First-principles data

With MS2, we obtain for Mg2Si (space group Fm-3m) a volume of 21.0 Å³ per atom. In experiments on it, the volume is 21.22 Å³/atom (diffraction).